Computed values

TeSe3O in P1 by r2SCAN+rVV10 -> elastic shear modulus 11 GPa, E 26 GPa
Sc4Zr3Ta4C8 in C2/m by DFT (r2SCAN) -> elastic shear modulus 99 GPa, E 242 GPa
Dy2ZnGa2O7 in Pnnm by DFT (r2SCAN) -> elastic shear modulus 70 GPa, E 185 GPa
BaCu5Si3 in Cmcm by DFT (r2SCAN) -> elastic shear modulus 52 GPa, E 133 GPa
RbK2Pt8 in P6_3/mmc by DFT (r2SCAN) -> elastic shear modulus 59 GPa, E 151 GPa
Lu2Ge2O7 (lutetium pyrogermanate) in C2/m by DFT (r2SCAN) -> elastic shear modulus 56 GPa, E 148 GPa
ScAlN2 in P3m1 by DFT (r2SCAN) -> elastic shear modulus 105 GPa, E 266 GPa
Li2MgCl4 in Imma by r2SCAN+rVV10 -> elastic shear modulus 15 GPa, E 39 GPa
Ti6PtCd in Pm-3 by DFT (r2SCAN) -> elastic shear modulus 59 GPa, E 153 GPa
PdPtIn2 in Cmcm by DFT (r2SCAN) -> elastic shear modulus 34 GPa, E 93 GPa
ZnTiN2 in P21 by r2SCAN+rVV10 -> elastic shear modulus 59 GPa, E 158 GPa
TiO2 (titanium dioxide) in I4/mmm by r2SCAN+U -> elastic shear modulus 62 GPa, E 168 GPa [measured: TiO2 (P42/mnm): shear modulus = 111.6 GPa (Hill average of measured elastic constants); TiO2 (phase not stated): Young's modulus = 290 GPa (ceramic)]
Au2Ir3Te9 in Cmcm by DFT (r2SCAN) -> elastic shear modulus 26 GPa, E 71 GPa
Na2Si5O11 in Cmc2_1 by DFT (r2SCAN) -> elastic shear modulus 31 GPa, E 76 GPa
Rb3VO4 (rubidium orthovanadate) in Pnma by DFT (r2SCAN) -> elastic shear modulus 15 GPa, E 40 GPa
Ca4Sb3 in I-43d by DFT (r2SCAN) -> elastic shear modulus 20 GPa, E 52 GPa